SevenNet-l3i5 (machine-learned potential) predicts that orthorhombic CdCoF5 (space group #71) has a V/N of 15 A^3/atom.

In experiments on CdZn3O4 (alloy, P63mc), the band gap is 2.46 eV (film, near-band-edge luminescence). hybrid DFT (HSE06) predicts that tetragonal CdZn3O4 (space group #115) (-2.25% equibiaxial strain in (001)) has a calculated energy band gap of 1.8 eV.

PBEsol+DMFT predicts that orthorhombic LiMnZrS4 (space group #74) has a largest long-lived d-shell local moment in the paramagnetic state of 4.047 μB and a maximum equal-time d-shell moment of 4.165 μB.

MACE-MPA-0 (machine-learned potential) gives orthorhombic BeAg2GeSe4 (space group #39) a shear modulus (VRH average) of 11.91 GPa, a Young's modulus E in the Hill approximation of 32.88 GPa, a frequency of the highest optical mode at Γ in the computed cell of 516.6 cm^-1, a ΔE vs. I-4 order of 66.59 meV atom⁻¹, a polycrystalline Poisson's ratio ν (Hill average) of 0.381 and a longitudinal sound speed in the polycrystalline material of 3.415 km/s.

MACE-MPA-0 (machine-learned potential) predicts that MoWAl2Co4 (space group Amm2) has a V/N of 13 A^3/atom.

sX-LDA predicts that cubic LiVRhTl (space group #216) (in the LiTaRhTl lattice) (remark: doubtful) has a hole effective mass (harmonic mean over directions) of 0.560 m_0.

r2SCAN+rVV10 gives hexagonal GeAt2 (space group #186) a m_e* of 0.18 m_0.

DFT-PBEsol predicts that Ca2PN3 (space group Cmce) has a calculated minimum direct band gap of 2.638 eV.

DFT-PBEsol predicts that tetragonal W3MoCu2Ga10 (space group #123) (in the W3MoCu2Al10 lattice) has a nearest-neighbor distance averaged over all atoms of 2.651 angstrom and an avg. NN distance at the Ga site (12 neighbors) of 2.747 angstrom.

DFT (r2SCAN) gives In3Y4BN8 (space group P3m1) a calculated minimum direct band gap of 0.537 eV.

DFT-PBEsol predicts that triclinic InSeO3H (space group #2) (in the InSeO3F lattice) has a hole effective mass (harmonic mean over directions) of 1.494 m_0.

hybrid DFT (HSE06) predicts that CrAlF6 (space group Fm-3m) has a maximum site-projected spin moment of 2.572 μB.

DFT (LDA) predicts that tetragonal HfFe4Zn2Ge (space group #123) has a density of states within about 0.2 eV of the Fermi energy of 1.038 states/eV per atom, a DOS spin polarization near E_F of -42.91 % and a maximum site-projected spin moment of 1.270 μB.

When PtO2 (P-3m1) is measured, the density is 10.2 g/cm³. DFT (r2SCAN) gives pyrite-type PtO2 an a-axis length of 4.933 angstrom, a D_calc of 12.57 g/cc, a nearest-neighbor distance averaged over all atoms of 2.016 angstrom, a shortest O–neighbor distance in the first coordination shell of 2.016 angstrom and a maximum first-shell bond length around oxygen of 2.016 angstrom.

EAM (force field) predicts that tetragonal MgTaCo6 (space group #123) has a shear modulus (VRH average) of 60.63 GPa, a Young's modulus E in the Hill approximation of 162.9 GPa, a single-crystal elastic constant C11 of 219.0 GPa, a single-crystal elastic constant C12 of 159.2 GPa, a single-crystal elastic constant C13 of 147.9 GPa and a single-crystal elastic constant C33 of 212.3 GPa.

In the lab, HgTe (F-43m) shows a volume of 34.01 Å³/atom (diffraction). DFT-PBEsol gives wurtzite HgTe (remark: doubtful) a V/N of 35 A^3/atom.

PET-OMAD-S (machine-learned potential) gives Na2Sn3GeTe6 (space group C2/m) (remark: without LO-TO splitting) a highest-frequency Γ mode without LO–TO splitting of 170 cm^-1.

r2SCAN+D3(BJ) predicts that β-InSe (space group #194) (-1% equibiaxial strain in (0001)) has a perpendicular strain ε_⊥ along the (0001) normal of 0.680 %.

hybrid DFT (HSE06) predicts that cubic Pb7SnSe8 (space group #225) (+1% equibiaxial strain in (001)) has a V/N of 30 A^3/atom.

DFT (r2SCAN) predicts that rhombohedral In4Al3As6Sb (space group #160) has an a-axis length of 4.238 angstrom, a unit cell dimension c of 72.66 angstrom, a D_calc of 4.899 g/cc and a nearest-neighbor distance averaged over all atoms of 2.536 angstrom.

r2SCAN+D3(BJ) predicts that monoclinic SnS2 (space group #14) (-2% equibiaxial strain in (100)) has a strain energy per atom of 3.253 meV atom⁻¹ and an average in-plane stress (tensile positive) of -0.914 GPa.

HISS+SOC predicts that rhombohedral SrTl2Se2O8 (space group #166) has a calculated minimum direct band gap of 5.904 eV, a shear modulus (VRH average) of 4.23 GPa, a Young's modulus E in the Hill approximation of 11.98 GPa, a single-crystal elastic constant C11 of 38.16 GPa, a single-crystal elastic constant C12 of 34.89 GPa and a single-crystal elastic constant C13 of 11.68 GPa.

HSE12 gives trigonal Fe2Si (space group #164) (-0.8% [0001] uniaxial strain) a density of states within about 0.2 eV of the Fermi energy of 0.299 states/eV per atom, a DOS spin polarization near E_F of -28.97 % and a maximum site-projected spin moment of 3.057 μB.

mBEEF gives orthorhombic Ti2W2Co2NiPt (space group #65) (remark: doubtful: it includes the strain energy of another functional's geometry) a formation enthalpy of -0.2 eV atom⁻¹.

DFT (r2SCAN) predicts that monoclinic FeNi2Co2Pt4 (space group #8) has a D_calc of 15.03 g/cc, a nearest-neighbor distance averaged over all atoms of 2.587 angstrom, an a-axis length of 8.238 angstrom, a lattice constant b of 3.791 angstrom, a unit cell dimension c of 7.915 angstrom and an angle β between the conventional lattice vectors a and c of 106.7 deg.

DFT (r2SCAN) gives Co6Cu2FeNi (space group Amm2) a density of states within about 0.2 eV of the Fermi energy of 0.743 states/eV per atom, a DOS spin polarization near E_F of -62.00 % and a maximum site-projected spin moment of 2.947 μB.

PET-OMat-S (machine-learned potential) gives KPH (space group P1) (-1.5% uniaxial strain along [100]) (remark: doubtful: this method may have relaxed the cell to another structure than the given one) a strain energy per atom of 0.202 meV atom⁻¹ and a uniaxial stress (+ tensile, − compressive) of -0.195 GPa.

hybrid DFT (HSE06) gives Cs2InCrCl6 (space group Fm-3m) (remark: not the ground state) a formation enthalpy of -1.6 eV atom⁻¹.

Experiment gives Fe3Pt (Pm-3m) an ordered moment of 2.7 μB (for Fe). hybrid DFT (HSE06) predicts that monoclinic Fe3Pt (space group #10) has a density of states within about 0.2 eV of the Fermi energy of 0.322 states/eV per atom, a DOS spin polarization near E_F of -30.73 % and a maximum site-projected spin moment of 3.122 μB.

vdW-DF-cx predicts that tetragonal CaAgAs2 (space group #129) has a V/N of 21 A^3/atom.

hybrid DFT (HSE06) predicts that Au4AgGa (space group Cmmm) has a V/N of 17 A^3/atom.

DFT (r2SCAN) predicts that tetragonal V2MoNi (space group #123) (P = 3 GPa) (remark: doubtful) has a mean Fermi velocity ⟨v_F⟩ of 2.444 10⁵ m/s.